At the MACE-MPA-0 (machine-learned potential) level, infinite-layer NiO<sub>2</sub>Y shows a shear modulus (VRH average) of 74.34 GPa, an E<sub>VRH</sub> of 194.6 GPa, an elastic modulus C<sub>11</sub> of 346.0 GPa, an elastic modulus C<sub>12</sub> of 135.6 GPa, an elastic modulus C<sub>13</sub> of 75.94 GPa and an elastic modulus C<sub>33</sub> of 279.1 GPa.
According to PET-OMat-S (machine-learned potential), fcc Ag has a shear modulus (VRH average) of 21.85 GPa, an E<sub>VRH</sub> of 60.51 GPa, an elastic modulus C<sub>11</sub> of 102.4 GPa, an elastic modulus C<sub>12</sub> of 79.86 GPa, an elastic modulus C<sub>44</sub> of 33.95 GPa and a Hill-averaged Poisson ratio of 0.385. When it is measured, the shear modulus is 28 GPa (single crystal), the Young's modulus is 83 GPa (fcc), the C11 is 124 GPa (A1, single crystal, 298 K, adiabatic), the C12 is 93 GPa (cubic, single crystal, 298 K, adiabatic), the C44 is 46.5 GPa (single crystal, 300 K) and the Poisson's ratio is 0.37 (fcc, 298 K).